Simulation summary

Within PBE+D3(BJ), Bi2 Mn1 Se2 Te2 in R3m is found to have a volume of 28 Å³ per atom.
Within rev-vdW-DF2, ordered GeS₀.₂₅Se₀.₇₅ in Pmc2₁ is found to have a volume of 23 Å³ per atom.
The (101̄0) surface plane of wurtzite zinc monoxide in P6₃mc (t_film = 5.7 Å) was studied in PBEsol, where its electron affinity equals 4.3 eV. Measurements on it find an electron affinity of 4.6 eV ((10-10) face).
Within PBE, cadmium on the indium site in chalcopyrite AISe in I4̄2d (on 1 of 8 sublattice sites) is found to have a substitution energy of 0.7 eV.
Within HSE06@PBE, the (110) surface of zinc-blende CdSe in F-43m (8.6 Å film) is found to have a calculated smallest direct gap of 2.155 eV. In the lab, bulk CdSe (zincblende, F-43m) shows a band gap of 1.7 eV (300 K).
Molybdenum on the niobium site in C3 Nb2 Ta1 in P3̄m1 (on 1 of 8 sublattice sites) was studied in PET-MAD-S 1.6 (machine-learned potential), where its substitution energy equals 1.5 eV.
Mo1 S1 Se1 in P6₃mc was studied in LDA, where its volume equals 18 Å³ per atom.
Within SCAN, F2 H2 K2 Mg1 in I4/mmm (remark: doubtful) is found to have a hole mass (harmonic mean over directions) of 2.650 m_e.
The (001) surface plane of cubic columbium carbide (t_film = 6.7 Å) was studied in PBEsol, where its mean distance to the nearest neighbour equals 2.153 Å, its distance between the film's outermost nuclei equals 4.587 Å and its shortest distance between two atoms equals 2.076 Å.
Within PBE, C1 Hf1 N2 Ti2 in P3m1 is found to have a density of states within about 0.4 eV of the Fermi level of 0.354 states/eV per atom.
Within LDA, a 2D sheet of B1 Bi1 N1 Ni1 in P4/nmm (2 layers thick) is found to have a density of states within about 0.2 eV of the Fermi level of 0.282 states/eV per atom.
The (110) surface plane of NbN (niobium(III) nitride) in I4₁md (t_film = 4.1 Å) was studied in PBE, where its work function equals 2.9 eV. In the lab, NbN (phase not stated) shows a work function of 3.92 eV.
Within PBEsol, Ag2 Pt3 in C2/m is found to have a density of states within about 0.4 eV of the Fermi level of 0.882 states/eV per atom.
The (010) surface of In3GaN4 in Cm (3.4 Å film) was studied in SCAN, where its ionization potential equals 5.6 eV.
Neutral titanium on the silicon site in Ge1 Si1 Ti1 in P2/c (24 atoms/cell) was studied in PBE, where its density of states within about 0.4 eV of the Fermi level equals 0.475 states/eV per atom.
Within PBE, the (112̄0) surface plane of ordered Mg₀.₂₅Zn₀.₇₅S₀.₅Te₀.₅ in P3m1 (t_film = 10.4 Å) is found to have an electron affinity of 3.6 eV.
Within r2SCAN+D3(BJ), a 2D sheet of I-copper tungsten sulfide in I4̄2m (2 layers thick) is found to have an electron affinity of 4.1 eV.
Ga3 O6 Sc1 in P1 was studied in PBE, where its volume equals 11 Å³ per atom.
Within LDA, Co3 Ni1 Si4 in R3 is found to have a volume of 10 Å³ per atom.
Within PBEsol, yttrium on the cadmium site in zinc-blende cadmium monoxide (12.5% Y-doped) is found to have a lattice constant a of 5.092 Å, a mean distance from the doped site to its 4 nearest neighbours of 2.148 Å and a change in volume per atom of 1.499 %.
A 2D sheet of Hf1 Se4 Ta1 in P2/m (2 layers thick) was studied in r2SCAN+D3(BJ)-ATM, where its calculated band gap equals 0.0 eV.
The (110) surface of diamond cubic Si in Fd-3m (9.7 Å film, hydrogen-capped) was studied in r²SCAN (remark: doubtful: it includes the strain energy of another functional's geometry), where its surface energy relative to the bulk and H2 molecules equals 0.147 J/m².
Within AM05, the (001) surface of GaAlS3 in C2/m (20.3 Å film) is found to have an electron affinity of 4.7 eV.
F1 I1 Sr1 in P4/nmm was studied in PBE, where its highest zone-centre vibration of the computed cell equals 292.9 cm⁻¹.
A 2D sheet of NbSe₂ (niobium(IV) selenide) in P6₃/mmc (3 layers thick) was studied in optB88-vdW, where its cleavage energy equals 0.5 J/m².
Within PBE, the (110) surface plane of In1 Sn1 in P4/mmm (t_film = 7.0 Å) is found to have a surface energy of 0.4 J/m².
Within PBEsol, the (001) surface of Al4SiO8 in C2/m (7.4 Å film) is found to have a mean distance to the nearest neighbour of 1.785 Å, a distance between the film's outermost nuclei of 6.694 Å and a shortest distance between two atoms of 1.735 Å.
The (100) surface plane of Br1 Mn1 P1 in Pca2₁ (t_film = 5.8 Å) was studied in PBE (remark: not the ground state), where its work function equals 4.9 eV.
Within PBEsol, C1 Ta1 Ti1 in P3m1 is found to have a volume of 13 Å³ per atom.
Within PBE, the (100) surface plane of TiSiO₄ (titanium orthosilicate) in Pmn2₁ (t_film = 7.1 Å) is found to have an ionization potential of 5.9 eV.
hcp metallic silver was studied in LDA, where its density of states within about 0.2 eV of the Fermi level equals 0.279 states/eV per atom and its mean Fermi velocity equals 13.40 10⁵ m/s.
Mo2 Re1 S8 Ti1 in Pmm2 was studied in PBE+D3(BJ), where its energy of formation equals -0.9 eV per atom.